Computed values

According to HSE06 hybrid DFT, Si3Ge2Sn (I-4m2) (at 3 GPa) has a calculated E_g of 0.7 eV.

At the MACE-MPA-0 (machine-learned potential) level, HfZr₂TiN₂ (Amm2) shows a volume of 15 Å³/atom.

At the DFT (PBEsol) level, hcp Pt shows a volume of 15 Å³/atom. When Pt (Fm-3m) is measured, the volume is 15.08 Å³/atom (diffraction).

According to r2SCAN meta-GGA, IrRh₂Al₄ (Cmmm) has an electronic DOS in a window of about ±0.2 eV centered on the Fermi energy of 0.349 states/eV per atom.

At the DFT (PBEsol) level, CuCd₂InSe₄ (Cm) ((010) in-plane biaxial strain of -1%) shows a volume of 26 Å³/atom.

According to r²SCAN-L, Li₂MgH₄ (I4/mmm) has a heat of formation of -0.3 eV/atom.

At the DFT (PBEsol) level, HfSiO4 (I41/amd) (-3% uniaxial strain along [110], other dimensions held) shows an E_strain of 9.512 meV per atom and an applied uniaxial stress (σ > 0 for tension) of -9.671 GPa.

According to HSE06 hybrid DFT, Cd₆ZnSe₇ (R3m) has a calculated E_g of 1.5 eV.

At the vdW-DF2 level, Ti₃S₂O₄ (C2/m) (remark: doubtful: the cell and its end members may not have kept one structure) shows an enthalpy of mixing ΔH_mix from the P-3m1 end members TiS₂ and TiO₂ of 8.476 meV per atom.

At the DFT (PBEsol) level, CsIn2ClBr2 (I4/mmm) (remark: without LO-TO splitting) shows a maximum zone-center phonon frequency (no LO-TO splitting) of 135 cm-1.

At the TM level, CsYHgF₆ (P312) (+1% strain applied along the [0001] axis) shows a volume of 22 Å³/atom.

At the DFT-LDA level, ZrNb₂N (P4/nmm) shows a heat of formation of -1.2 eV/atom.